crystal; symmetry; system; method; result; experiment
Ca2Nb2O7; Cc; -; r2SCANh; volume 13 Å³/atom; Ca2Nb2O7 (Pna21): volume = 12.73 Å³/atom (293 K, diffraction)
Ca3YTe4; Cmmm; -; r2SCAN+rVV10; volume 31 Å³/atom; -
Ti2AlGe3; Amm2; -; r2SCAN; "shear modulus 88 GPa; Young's modulus 213 GPa"; -
CdSc2S4; Fd-3m; -; r2SCAN+rVV10; "shear modulus 26 GPa; Young's modulus 70 GPa"; -
HfZr2N4; R-3m; -; r2SCAN; calculated band gap 1.5 eV; -
BaPbHfTiS6; P2_1/m; -; r2SCAN with the gap of HSE06, with independent particles; "film's extinction coefficient k at 248 nm 1.74; film's refractive index n at 248 nm 2.80"; -
Ba3MgTe2S3; P6_3/m; (31-40) surface; r2SCAN+rVV10; surface energy 0.5 J/m2; -
CuAuGaAlTe4; I-4; temperature: 600, bands: hse06, carriers: holes, doping: 19; phonons at Γ and the response to a field (r2SCAN+rVV10); "static permittivity, as AMSET was given it 13.4; polar phonon's effective energy 20 meV"; -
Pd2InSn; Fm-3m; (110) surface; r2SCAN; work function 4.5 eV; -
CuBe4O4F; P3m1; -; r2SCAN+U; "density 3.88 g/cm³; energy above competing phases 45 meV/atom"; -
Ca3BeO; Pm-3m; -; r2SCAN; bulk modulus 52 GPa; -
La2Hf2O5S2; I4/mmm; temperature: 300; Boltzmann equation in PET-MAD, on a structure that the potential relaxed and DFT didn't; "share of the lattice thermal conductivity that is tunnelling between modes at 300 K by the Boltzmann equation in a learned potential 3.06 %; share of the heat-carrying phonons' scattering that is by four-phonon collisions at 300 K by the Boltzmann equation in a learned potential 5.5 %; free path beyond which half of the heat is carried at 300 K by the Boltzmann equation in a learned potential 51.7 nm; lattice thermal conductivity along a at 300 K by the Boltzmann equation in a learned potential 10.31 W/(m K); lattice thermal conductivity along b at 300 K by the Boltzmann equation in a learned potential 10.31 W/(m K); lattice thermal conductivity along c at 300 K by the Boltzmann equation in a learned potential 4.15 W/(m K)"; -
Zr2N; P42/mnm; -; PBEsol; volume 16 Å³/atom; -
Hf2MoC2N; P6_3/mmc; -; r2SCAN; "density 11.97 g/cm³; cohesive energy 7.40 eV/atom; states at Fermi level 0.42 per eV per atom"; -
Na2SnBrCl3; Imm2; -; r2SCAN+rVV10; "shear modulus 10 GPa; Young's modulus 27 GPa"; -
W2Si2AsP5; P3m1; -; HSE06; calculated band gap 0.9 eV; -
CaSnN2; R-3m; carriers: electrons; a thermal average over PBEsol's bands (fitted to HSE06's); electrons' conductivity mass on HSE06's bands 0.214 mₑ; -
ZrO2; C2/m; -; r2SCAN0; calculated band gap 7.3 eV; ZrO2 (phase not stated): band gap = 5.7 eV (approximate)
Li2BaY2Sc2Te6; R-3m; -; r2SCAN; "density 5.35 g/cm³; energy above competing phases 67 meV/atom; cohesive energy 4.13 eV/atom; states at Fermi level 0.36 per eV per atom"; -
galena (PbS); Fm-3m; gap: HSE06, wavelength: 365, period: 50, width: 15, height: 150; r2SCAN with the gap of HSE06, with independent particles; "film's refractive index n at 365 nm 4.65; film's extinction coefficient k at 365 nm 3.22"; -
Pb2PoTe; P4/mmm; -; r2SCAN+rVV10; formation energy -0.4 eV/atom; -
TiNb3V7Mo; R3m; spin-orbit: if heavy; anisotropic Eliashberg theory in r2SCAN; superconducting temperature by anisotropic Eliashberg theory in r2SCAN, with any correction for spin-orbit coupling 8.8 K; -
Sn5Te4Se; I4/m; (310) surface; r2SCAN+rVV10; surface energy 0.3 J/m2; -
Po2Te; C2/m; -; r2SCAN; "density 8.10 g/cm³; energy above competing phases 9 meV/atom; cohesive energy 2.21 eV/atom; states at Fermi level 0.05 per eV per atom"; -
PdHfO4; Imma; -; HSE06; calculated band gap 2.2 eV; -
Gd3Co8; Im-3m; -; a learned potential, Reuss's bound at 300 K, on a structure that the potential relaxed and DFT didn't; Reuss bulk modulus at 300 K by a learned potential 108.1 GPa; -
LiVS2; P63/mmc; -; r2SCAN+rVV10 with independent particles and HSE06's gap; "electronic permittivity by independent particles 10.59; absorption coefficient at 589 nm 25.71 per μm"; -
Ba2Si5N8; Pmn2_1; -; r2SCAN; magnetic moment 0.0 μB/atom; -
KCuF3; I4/mcm; temperature: 300; Boltzmann equation in PET-MAD, on a structure that the potential relaxed and DFT didn't; "share of the lattice thermal conductivity that is tunnelling between modes at 300 K by the Boltzmann equation in a learned potential 19.75 %; share of the heat-carrying phonons' scattering that is by four-phonon collisions at 300 K by the Boltzmann equation in a learned potential 18.2 %; free path beyond which half of the heat is carried at 300 K by the Boltzmann equation in a learned potential 5.8 nm; lattice thermal conductivity along a at 300 K by the Boltzmann equation in a learned potential 2.67 W/(m K); lattice thermal conductivity along b at 300 K by the Boltzmann equation in a learned potential 2.67 W/(m K); lattice thermal conductivity along c at 300 K by the Boltzmann equation in a learned potential 3.30 W/(m K)"; -
Be5Ga2N2S5; R3m; -; r2SCAN; calculated least direct gap 1.35 eV; -
ZnGa; I4_1md; -; r2SCAN; formation energy 0.1 eV/atom; -
cubic antiperovskite Na3HSe; -; -; r2SCAN; formation energy -0.9 eV/atom; -